Calculated properties

DFT-PBEsol gives orthorhombic magnesium orthogermanate (Mg$_2$GeO$_4$) in Cmc2$_1$, orthorhombic (fixed Mg$_2$SiO$_4$ cell) a frequency of the lowest Γ-point optical mode (negative values denote imaginary frequencies) of 79.87 cm-1, an average electronic part of the relative permittivity of 3.590 and a polarization-averaged long-wavelength refractive index of 1.895. Measurements on unstrained Mg2GeO4 (Fd-3m) find a refractive index of 1.769 (powder, at 589 nm, grain immersion in white light).

DFT-HSE06 predicts that tetragonal RhNi$_2$Ag$_3$ in P4/mmm, tetragonal (remark: doubtful) has a frequency of the lowest Γ-point optical mode (negative values denote imaginary frequencies) of 70.92 cm-1.

DFT-HSE06 predicts that rhombohedral AcRhH$_6$ in R$\bar{3}$m, rhombohedral ((0001)-plane biaxial strain: -2%) has a cell parameter a of 4.692 angstrom, a cell length c of 12.26 angstrom, a theoretical density of 7.158 g/cc, a nearest-neighbor distance averaged over all atoms of 1.759 angstrom, a minimum first-shell coordination distance d$_{min}$ of Rh of 1.637 angstrom and a d$_{max}$ from Rh to its first coordination shell of 1.637 angstrom.

DFT-PBEsol predicts that rock-salt LaO in Fm-3m (+1.5% biaxial strain in the (001) plane) has a room-temperature resistivity of 16.8 μΩ·cm. In experiments on unstrained LaO (NaCl type, Fm-3m), the resistivity is 270 μΩ cm (300 K).

DFT-r2SCAN gives trigonal Ti$_3$MoAl$_2$ in P$\bar{3}$m1, trigonal (remark: doubtful) a phonon-limited basal-plane resistivity at 300 K of 60.69 μΩ·cm, a c-axis resistivity due to electron-phonon scattering at 300 K of 65.76 μΩ·cm, an electron-phonon coupling parameter of 0.166 and a mean free path l$_e$ of conduction electrons at 300 K of 8.474 nm.

MACE-MPA-0 (machine-learned potential) predicts that orthorhombic MgZr$_3$N in Pmmm, orthorhombic has a V/N of 19.1 A^3/atom.

DFT-HSE06 predicts that tetragonal TiWZn$_4$ in P4/mmm, tetragonal has a DOS near E$_F$ (about ±0.2 eV) of 0.256 states/eV per atom, a G$_{VRH}$ of 59.15 GPa, a VRH Young's modulus of 153.4 GPa, a C$_{11}$ of 270.4 GPa, a C$_{12}$ of 49.60 GPa and a C$_{13}$ of 82.93 GPa.

vdW-DF3-opt2 predicts that hexagonal YNi$_3$Cu$_2$ in P6/mmm, hexagonal ((0001)-plane biaxial strain: -0.75%) has a V/N of 13.5 A^3/atom.